Simulation summary

compound, symmetry, system, theory, remark, result, measured
Ce3TaO6Cl3, P63/m, +2.4% biaxial strain in the (0001) plane, DFT-PBEsol, -, "largest spin moment on one atom 0.663 μB; energy relative to the unstrained cell 10.06 meV/atom; mean in-plane stress, positive in tension 4.544 GPa", -
Sn3CSi, No. 160, -, DFT-PBE, -, density 5.486 g/cm³; mean distance to the nearest neighbour 2.343 Å; lattice constant a 3.742 Å; lattice constant c 59.32 Å; mean distance from the C site to its 4 nearest neighbours 2.221 Å, -
LiRuN, P63mc, +2.4% biaxial strain in the (0001) plane, DFT-PBEsol, -, strain normal to the (0001) plane -2.359 %, -
intermetallic Ir3Ni3Cd8, No. 12, "(010) plane strained biaxially by +2.4%, remaining dimensions unchanged", DFT-PBE, -, mean distance to the nearest neighbour 2.706 Å; shortest distance from Ni to its first shell of neighbours 2.566 Å; longest distance from Ni to its first shell of neighbours 3.253 Å, -
calcium titanate-type Al2MgO4, -, -, DFT (LDA), doubtful: it includes the strain energy of another functional's geometry, energy relative to the R3m structure 0.78 meV/atom, -
Ta, No. 225, -, DFT-r2SCAN, -, volume 18.7 Å³/atom, Ta (P-421m): volume = 18.41 Å³/atom (diffraction)
AuSn, P3m1, -, PET-OMAD-S (machine-learned potential), -, volume 23.7 Å³/atom, AuSn (P63/mmc): volume = 22.35 Å³/atom (diffraction)
strontium manganese titanium selenide (SrMnTiSe4), No. 74, -, DFT (LDA), -, density of states within about 0.4 eV of the Fermi level 0.284 states/eV per atom; spin polarisation near the Fermi level 41.42 %; largest spin moment on one atom 4.275 μB, -
SiZr2TiO8, No. 82, -, SevenNet-0 (machine-learned potential), -, lowest optical phonon at the zone centre (negative if imaginary) 126.9 cm⁻¹, -
Zr5S8Se2, P-3m1, -, PBE+D3(BJ), -, density 4.322 g/cm³; mean distance to the nearest neighbour 2.573 Å; lattice constant a 3.655 Å; lattice constant c 28.90 Å; mean distance from the Zr site to its 6 nearest neighbours 2.583 Å, -
hcp Cd, -, -, r2SCAN+D3(BJ), -, bulk modulus 55 GPa, bulk modulus = 46.7 GPa (300 K)
SnGeO2, -, "ultrathin sheet, uniaxial strain of -1.2% parallel to the shortest primitive vector", WC, -, ionization energy 5.41 eV, -
intermetallic AlCu, No. 156, -, DFT-PBE, -, volume 13.9 Å³/atom, AlCu (C2/m): volume = 14.03 Å³/atom (diffraction)
Ge3Si3N8, R3, -, DFT-PBEsol, doubtful, hole mass (harmonic mean over directions) 1.488 m_e, -
In3P2As, P3m1, +1% biaxial strain in the (0001) plane, DFT (LDA), -, lattice constant a 4.195 Å; lattice constant c 20.39 Å; density 5.144 g/cm³; mean distance to the nearest neighbour 2.549 Å; shortest distance from In to its first shell of neighbours 2.531 Å; longest distance from In to its first shell of neighbours 2.614 Å, -
HfZrN2, C2/m, +3% uniaxial strain along [100], PET-OMAD-S (machine-learned potential), -, "energy relative to the unstrained cell 8.419 meV/atom; uniaxial stress, positive in tension 7.534 GPa", -
PbTiO3, Pm-3m, on the lattice of PbHfO3, revTPSS, -, bulk modulus 98 GPa, "PbTiO3 (tetragonal perovskite, P4mm): bulk modulus = 82.4 GPa (298 K, Birch-Murnaghan fit with K0' fixed at 4, high-pressure X-ray diffraction)"
zirconium niobium tungsten carbide (Zr2NbWC4), No. 12, -1.2% [100] uniaxial strain, PET-OMat-S (machine-learned potential), -, volume 11.8 Å³/atom, -
intermetallic RhCu2Al6, No. 12, external pressure of 15 GPa, DFT (LDA), doubtful, density of states within about 0.2 eV of the Fermi level 0.255 states/eV per atom, -
potassium bismuth niobium oxide (K2BiNbO6), No. 6, constrained to the K2TaNbO6 lattice, DFT-PBE, doubtful, density of states within about 0.2 eV of the Fermi level 0.060 states/eV per atom, -
lutetium yttrium aluminum oxide (LuYAl2O6), No. 44, -, r2SCAN+D3(BJ), doubtful: it includes the strain energy of another functional's geometry, formation energy -3.65 eV/atom, -
A15 Mo3Ge, Pm-3n, -, DFT-PBE, -, formation energy -0.15 eV/atom, "formation enthalpy = -21 kJ/mol, or -0.0544 eV/atom"
intermetallic AuCuPb4Sn4, No. 5, "(001) plane strained biaxially by +2%, remaining dimensions unchanged", PET-OMat-S (machine-learned potential), -, "energy relative to the unstrained cell 5.656 meV/atom; mean in-plane stress, positive in tension 1.534 GPa", -
SnGe2Se3, No. 164, biaxially strained by +0.5% in the (0001) plane, MACE-MPA-0 (machine-learned potential), -, "energy relative to the unstrained cell 0.239 meV/atom; mean in-plane stress, positive in tension 0.316 GPa", -
cubic perovskite SnSrO3, -, -, DFT-HSE06, -, theoretical band gap 3.02 eV, "SnSrO3 (Pnma): band gap = 3.9 eV (powder, 295 K, UV-Vis-NIR reflectance)"
MnPS3, C2/m, -0.5% biaxial strain in the (001) plane, rev-vdW-DF2, -, longest distance from S to its first shell of neighbours 2.043 Å; strain normal to the (001) plane 0.207 %, -
Cd4SSe2Te, Cm, -, DFT (LDA), -, theoretical band gap 0.46 eV, -
Sc2Mn12P7, P-6, -, DFT-PBE, -, lattice constant a 9.328 Å; lattice constant c 3.430 Å, -
intermetallic TaMo7, No. 12, external pressure of 16 GPa, DFT (LDA), -, volume 14.5 Å³/atom, -
NaHF2, No. 166, -, PBE+D3(BJ), -, theoretical band gap 6.83 eV, -
gadolinium cobalt germanide (GdCoGe), No. 62, -, PBE+U, -, net magnetic moment 2.35 μB/atom, -
h-BN, -, -, MACE-MPA-0 (machine-learned potential), doubtful: it includes the strain energy of another functional's geometry, formation energy -1.33 eV/atom, "formation enthalpy = -254.4 kJ/mol (hexagonal, 298 K)"